Experiment gives VRu (Pm-3m) a volume of 13.50 Å³/atom (diffraction). At the mBEEF level, B2 VRu (Pm-3m) (started as P4/mmm) shows a mean atomic volume of 13.2 A^3/atom.
At the DFT-LDA level, Ti6GaSi (No. 187) shows a power reflection coefficient at 589 nm of 58.72 %, a refractive index at a wavelength of 589 nm of 3.542, an Im(ñ) at 589 nm of 3.701, a refractive index at a wavelength of 193 nm of 1.808 and an Im(ñ) at 193 nm of 2.401.
Experiment gives Pt3Sn (phase not stated) a formation enthalpy of -200 kJ/mol. At the DFT-LDA level, Pt3Sn (Fm-3m) shows a heat of formation of -0.22 eV/atom.
According to rSCAN, YRu4Si6 (No. 121) (-4.5% uniaxial strain parallel to [110]) has a near-Fermi-level density of states (DOS, window half-width ≈ 0.4 eV) of 0.341 states/eV per atom.
At the GGA-PBEsol level, Ba2ZrSnS6 (No. 31) shows a mean atomic volume of 24.8 A^3/atom.
According to GGA-PBEsol, FeMgIn3 (No. 221) (remark: not the ground state; doubtful) has a heat of formation of 0.23 eV/atom.
According to DD-r²SCANH, Na2SiS3 (Cmc21) (on the lattice of Ag2SiS3) has a calculated energy band gap of 5.13 eV.
When unstrained ZnS (phase not stated) is measured, the hole mass is 0.58 m_e. According to GGA-PBEsol, ZnS (zinc monosulfide) (No. 186) (+2.4% uniaxial strain parallel to [11-20]) has a hole effective mass (harmonic mean over directions) of 0.506 m0, a strain energy Es of 3.031 meV atom⁻¹ and a uniaxial tensile stress (negative in compression) of 2.145 GPa.
At the r²SCAN+rVV10 level, Ni3AgSn2Sb (No. 8) (biaxially strained by +3% in the (100) plane, cell otherwise fixed) shows a near-Fermi-level density of states (DOS, window half-width ≈ 0.2 eV) of 0.439 states/eV per atom, a strain energy Es of 23.18 meV atom⁻¹ and an average in-plane stress (σxx + σyy)/2 (tensile > 0) of 6.686 GPa.
At the r²SCAN level, Co6NiTa2V2 (No. 156) shows a volumetric mass density of 10.80 g/cc, a mean nearest-neighbour distance of 2.366 angstrom, a lattice parameter along the a axis of 3.976 angstrom, a unit cell dimension c of 9.840 angstrom and an average distance from the V site to its first coordination shell of 2.488 angstrom.
According to r²SCAN, Mg2Pt4B (Cmmm) (at 9 GPa) has a near-Fermi-level density of states (DOS, window half-width ≈ 0.2 eV) of 0.274 states/eV per atom.
At the mBJ level, InAl4AsSb4 (No. 44) (using the GaAl4AsSb4 cell parameters) shows a hole effective mass (harmonic mean over directions) of 0.233 m0.